First-principles data

| formula | symmetry | case | method | remark | result | experiment |
|---|---|---|---|---|---|---|
| Li3RhH4 | Cmcm, no. 63 | neutral H monovacancy (V_H) (site 2 of 2), 48-atom supercell | r²SCAN | - | average outward movement of the atoms coordinating the defect site -0.012 angstrom; maximum change in position of a host atom 0.131 angstrom | - |
| HfRhP | P31m, no. 157 | neutral antisite Rh on the Hf sublattice (Rh_Hf), 27-atom supercell, referenced to the pure elements | PET-MAD-S 1.6 (machine-learned potential) | - | E_f 1.84 eV | - |
| In2Sn5 | Immm, no. 71 | (100) facet, t_film = 8.4 Å | HSE | - | theoretical Eg 0.00 eV | - |
| CuInGa3 | P21/m | - | GGA-PBEsol | - | N(E) within ~0.2 eV of EF 0.334 states/eV per atom | - |
| Ga2TeS | P-3m1 | sheet, 1 layer | TM | - | theoretical Eg 1.13 eV | - |
| TaRh | P4/nmm, no. 129 | - | HSE | - | N(E) within ~0.2 eV of EF 0.599 states/eV per atom | - |
| Ga4AlAs4Sb | R3m, no. 160 | neutral antisite Al on the Ga sublattice (Al_Ga) (site 4 of 4), 30-atom supercell | HSE | - | theoretical widest DOS gap near the Fermi level EF 0.571 eV; theoretical E_LUMO − E_HOMO 0.571 eV | - |
| NbPt2 | - | slab model of the (110) surface, around 10 Å in thickness | WC | - | electron work function 4.89 eV | - |
| Sc4Pt2PdAg | R-3m, no. 166 | neutral antisite Pt on the Pd sublattice (Pt_Pd), 32-atom supercell, referenced to the pure elements | GGA-PBEsol | - | E_f -0.59 eV | - |
| Hf6Sb2As | P-62m, no. 189 | - | r2SCAN+SOC | - | theoretical Eg 0.00 eV | - |
| ZrTiS4 | P2/m, no. 10 | free-standing 2D crystal, 2-layer slab | r²SCAN | - | ionization potential (IP) 6.39 eV | - |
| zirconium trisulfide | P21/m, no. 11 | substitutional Bi impurity at the Zr site (Bi_Zr), sublattice concentration 1/8 | M05 | - | theoretical widest DOS gap near the Fermi level EF 1.702 eV; theoretical E_LUMO − E_HOMO 0.753 eV; total spin magnetic moment of the cell 1 Bohr magnetons; maximum atom-resolved spin moment 0.152 Bohr magnetons | undoped ZrS3 (monoclinic, P21/m): optical gap = 2.17 eV (single crystal, optical transmission) |
| Mo10B4AsP | I422, no. 97 | - | PBEsol+DMFT | - | maximum PM-phase persistent d-shell moment 0.079 Bohr magnetons; instantaneous d-shell moment (maximum over sites) 1.744 Bohr magnetons; m*/m_band 1.115 | - |
| Rh2Pd7 | P-31m, no. 162 | neutral antisite Rh on the Pd sublattice (Rh_Pd) (next to 6 Pd and 6 Rh), Pd-rich environment, 27 atoms per supercell | r2SCAN+SOC | doubtful: it includes the strain energy of another functional's geometry | E_f -0.15 eV | - |
| V5Se4 | I4/m | Si substituting for V (12-fold site), 6.67% Si | r²SCAN | - | lattice parameter along the a axis 9.400 angstrom; length of lattice vector c 3.439 angstrom; ⟨dNN⟩ (dopant site, 12-fold coordination) 2.618 angstrom; change in average atomic volume 5.955 % | - |
| Zr3CuAl3Si2 | P31m, no. 157 | substitutional Zn impurity at the Al site (Zn_Al), sublattice concentration 1/9 | HSE | - | N(E) within ~0.4 eV of EF 0.304 states/eV per atom | - |
| CoPtNiSi3 | R3m, no. 160 | (11-20) facet, t_film = 5.6 Å | r2SCAN+rVV10 | doubtful: the cells may differ in a second way, such as a distortion that only some of them made, so their differences needn't come from the stated change | electron work function 5.02 eV | - |
| BeGeN2 | Pna21 | (010) surface, 8.9 Å film | r2SCAN+rVV10 | - | EA 3.41 eV | - |
| Sc3RuAg2 | P4/mmm, no. 123 | - | GGA-PBEsol | - | bulk modulus B 108 GPa | - |
| TaNbMoAl9 | Cm, no. 8 | neutral antisite Ta on the Al sublattice (Ta_Al) (next to 8 Al, 3 Mo and 1 Ta), 36-atom supercell, referenced to the pure elements | PET-OMat-S (machine-learned potential) | - | E_f 1.34 eV | - |
| C40 chromium disilicide | P6222, no. 180 | - | r2SCAN+rVV10 | - | theoretical widest DOS gap near the Fermi level EF 0.573 eV; theoretical E_LUMO − E_HOMO 0.573 eV | band gap = 0.35 eV |
| 3R-LaCuO2 | - | substitutional Eu impurity at the La site (Eu_La), Eu doping level: 12.5% | HISS | - | theoretical E_LUMO − E_HOMO 3.622 eV; total spin magnetic moment of the cell 6 Bohr magnetons; maximum atom-resolved spin moment 5.968 Bohr magnetons | - |
| Mg2Ti4CN | P-3m1 | P substituting for C, 1 in 4 | PET-MAD-S 1.6 (machine-learned potential) | - | ΔE_sub 0.97 eV | - |
| Sr2N2F | C2/c, no. 15 | (010) facet, t_film = 4.2 Å | r²SCAN | - | surface formation energy 0.80 J/m^2 | - |